Calculated properties

[HISS] VZr4S6Se4 (P3m1, No. 156): largest spin moment on one atom = 1.940 μB
[PBE0] alpha-MnMoO4-type chromium(III) vanadate, under 4.5 GPa: largest spin moment on one atom = 2.808 μB [measured: CrVO4 (CrVO4 type, Cmcm) at ambient pressure: ordered moment 2.1 μB (for Cr, neutron diffraction)]
[PBEsol] Gd3Fe5O12 (Ia-3d): largest spin moment on one atom = 6.894 μB, Poisson's ratio (Hill average) = 0.329, longitudinal speed of sound in a polycrystal = 6.190 km/s, transverse speed of sound in a polycrystal = 3.125 km/s, elastic Debye temperature = 462.9 K [measured: Debye temperature 491 K (from elastic constants)]
[r²SCAN] Li14Mn2O9 (P-3), +3% biaxial strain in the (0001) plane: largest spin moment on one atom = 4.001 μB, energy relative to the unstrained cell = 7.256 meV/atom, mean in-plane stress, positive in tension = 4.017 GPa
[PBEsol] Tl4MnSnF12 (R-3m), at 8 GPa: largest spin moment on one atom = 2.609 μB
[HSE06] W2MoVTe8 (P3m1, No. 156), (0001) biaxial strain, ε = +1.5%: largest spin moment on one atom = 1.475 μB
[PBEsol+SOC] Rb4RuO4 (C2/m, No. 12): largest spin moment on one atom = 1.235 μB, largest orbital moment on one atom, in size = 0.031 μB
[BLYP] alpha-nickel(II) molybdate, (100) biaxial strain, ε∥ = +2.4%, ε⊥ = 0: largest spin moment on one atom = 1.548 μB [measured: unstrained NiMoO4 (C2/m): ordered moment 1.62 μB (for Ni, 1.5 K, neutron powder diffraction)]
[PBEsol] V2Ti2O7 (Fd-3m), on the lattice of Al2Ti2O7 (remark: doubtful: two programs disagree under PBEsol): largest spin moment on one atom = 1.496 μB
[optB88-vdW+U] C6H15Cl3CuN2O (Pna2_1, No. 33), under 1.5 GPa: largest spin moment on one atom = 0.599 μB
[r²SCAN] BaCu3O4 (Cmmm, No. 65) (remark: doubtful): largest spin moment on one atom = 0.526 μB, density of states within about 0.2 eV of the Fermi level = 0.406 states/eV per atom
[PBEsol+U] NaHoO2 (C2/m, No. 12), P2/m atomic arrangement with 50% mixed pairs: largest spin moment on one atom = 3.933 μB
[HSE06] CrCo3S6 (R-3, No. 148): largest spin moment on one atom = 2.790 μB
[LDA+U] VOF2 (Imm2), spins up-up-down-down: largest spin moment on one atom = 0.764 μB, energy relative to the parallel start = -0.131 meV per V atom
[PBEsol] Ca2CrNbO6 (C2/m, No. 12): largest spin moment on one atom = 2.529 μB
[r²SCAN] Sr2CoAl2O6 (C2/m, No. 12): largest spin moment on one atom = 2.702 μB